Re2MoO9 (P4/mmm) / LDA (remark: doubtful: it includes the strain energy of another functional's geometry) / formation energy from the elements -2.1 eV atom⁻¹
skutterudite EuOs4Sb12 / PBE / a-axis lattice constant 9.433 angstrom / crystallographic density D_x 9.393 g/cm3 / mean nearest-neighbour (NN) spacing 2.707 angstrom [experimental value: a = 9.319 Å (X-ray diffraction)]
Cs2FBr (R-3m) / PBE / softest optical mode frequency at q = 0 (negative if unstable) 40.54 cm⁻¹
CsCl (P63/mmc) / MS2 / energy difference ΔE vs. the rock salt (B1) structure 46.81 meV per atom
B6N5P (Cm), ε_biax = +2% in the (010) plane / PBEsol / electron effective mass 0.45 m0
TaNb3As2P2 (Cm), +1% biaxial strain in the (001) plane / PBEsol / strain energy 2.979 meV per atom / half-trace of the in-plane stress tensor (compression negative) 3.068 GPa
pyrite-type SiP2 / PBE+D3 / incompressibility 113 GPa [experimental value: SiP2 (phase not stated): bulk modulus = 128.4 GPa (298 K)]
ZrWMo2S8 (Pmm2), [100] axis strained uniaxially by +2% / PBE+D3(BJ) / calculated bandgap 0.0 eV
Fe2CuAl (Pmmm) / PBEsol / crystallographic density D_x 7.143 g/cm3 / mean nearest-neighbour (NN) spacing 2.476 angstrom / a-axis lattice constant 2.544 angstrom / cell length b 3.723 angstrom / lattice constant c 4.963 angstrom / average Fe-site bond length (12 nearest neighbors) 2.553 angstrom
MgGeN2 (R3m) / HSE06 / calculated bandgap 1.4 eV [experimental value: MgGeN2 (Pna21): band gap = 4.28 eV (film, optical transmittance)]
ZrTaC2 (R-3m) / r2SCAN / electronic DOS in a window of about ±0.2 eV centered on the Fermi energy 0.267 states/eV per atom / mean carrier speed at the Fermi energy 7.711 10⁵ m/s
ordered Sn0.5Ge1.5SiN4 (Pm) / MACE-MPA-0 (machine-learned potential) / softest optical mode frequency at q = 0 (negative if unstable) 89.87 cm⁻¹